Computed values

formula; space group; case; functional; result; measured
Ba; I4/mmm; -; PBEsol; "density 3.919 g/cm³; mean distance to the nearest neighbour 4.228 Å; lattice constant a 4.877 Å; lattice constant c 4.892 Å; shortest distance from Ba to another atom 4.228 Å"; Ba (bcc, Im-3m): density 3.59 g/cm³ (293 K, X-ray diffraction)
La4O4SeS; C2/m; -; PBEsol; "density 6.170 g/cm³; mean distance to the nearest neighbour 2.525 Å; lattice constant a 15.62 Å; lattice constant b 4.032 Å; lattice constant c 6.984 Å; β of the conventional cell 116.6 °"; -
Cu; Fm-3m; -1.6% biaxial strain in the (001) plane; PBEsol; "density 9.422 g/cm³; mean distance to the nearest neighbour 2.480 Å; shortest distance from Cu to its first shell of neighbours 2.480 Å; longest distance from Cu to its first shell of neighbours 2.528 Å; strain normal to the (001) plane 2.180 %"; unstrained Cu (fcc, Fm-3m): density 8.94 g/cm³
bct tin; I4/mmm; -; PBEsol; "density 7.502 g/cm³; mean distance to the nearest neighbour 3.258 Å; lattice constant a 3.577 Å; lattice constant c 4.108 Å; mean distance from the Sn site to its 12 nearest neighbours 3.364 Å"; "a = 3.182, c = 5.831 Å (diffraction); Sn (A5, I41/amd): density 7.3 g/cm³ (298 K)"
Tl2CdTe4; I-4; -; PBEsol; "density 6.997 g/cm³; mean distance to the nearest neighbour 2.842 Å; lattice constant a 6.212 Å; lattice constant c 12.69 Å; mean distance from the Tl site to its 4 nearest neighbours 2.885 Å"; -
MoTa2N3; P-6m2; -; r2SCAN; "density 13.10 g/cm³; mean distance to the nearest neighbour 2.207 Å; lattice constant a 2.924 Å; lattice constant c 8.560 Å; mean distance from the Mo site to its 6 nearest neighbours 2.203 Å"; -
3C-gallium phosphide; -; (001)-plane biaxial strain: +0.8%; PBEsol; "density 4.128 g/cm³; mean distance to the nearest neighbour 2.361 Å; shortest distance from Ga to its first shell of neighbours 2.361 Å; longest distance from Ga to its first shell of neighbours 2.361 Å; strain normal to the (001) plane -0.756 %"; unstrained GaP (zincblende, F-43m): density 4138 kg/m³, or 4.138 g/cm³ (298 K)
rock-salt LaAs; Fm-3m; -; PBEsol; "density 6.225 g/cm³; mean distance to the nearest neighbour 3.055 Å; lattice constant a 6.110 Å; mean distance from the La site to its 6 nearest neighbours 3.055 Å"; a = 6.15 Å (NaCl structure)
TiHfCP; P3m1; -; r2SCAN; "density 7.997 g/cm³; mean distance to the nearest neighbour 2.317 Å; lattice constant a 3.305 Å; lattice constant c 5.912 Å; mean distance from the P site to its 6 nearest neighbours 2.584 Å"; -
VSb2 (vanadium diantimonide); I4/mcm; -; PBEsol; "density 8.361 g/cm³; mean distance to the nearest neighbour 2.796 Å; lattice constant a 6.515 Å; lattice constant c 5.510 Å; mean distance from the V site to its 10 nearest neighbours 2.805 Å"; a = 6.555, c = 5.635 Å (CuAl2 type)
Ag; Fm-3m; +1.5% biaxial strain in the (001) plane; PBEsol; "density 10.68 g/cm³; mean distance to the nearest neighbour 2.856 Å; shortest distance from Ag to its first shell of neighbours 2.856 Å; longest distance from Ag to its first shell of neighbours 2.910 Å; strain normal to the (001) plane -2.247 %"; unstrained Ag (Fm-3m): density 10.5 g/cm³ (pure)
Ge5C3; P-43m; -; PBEsol; "density 5.795 g/cm³; mean distance to the nearest neighbour 2.080 Å; lattice constant a 4.854 Å; mean distance from Ge to its 4 nearest neighbours 2.138 Å; mean distance from C to its 4 nearest neighbours 2.054 Å"; -